Compound, Space group, Theory, Calculated band gap [eV], measured
cubic Cs3SbS3, No. 198, HSE06, 3.53, -
tetragonal Li2InAlS4, No. 82, HSE06, 4.04, -
trigonal ordered CdTe0.2Se0.8, No. 156, G0W0 with spin-orbit coupling, 0.78, "CdTe0.2Se0.8 (alloy, P63mc): band gap 1.56 eV (film, optical absorption)"
tetragonal Ag3SbO4, No. 91, HSE06, 1.04, -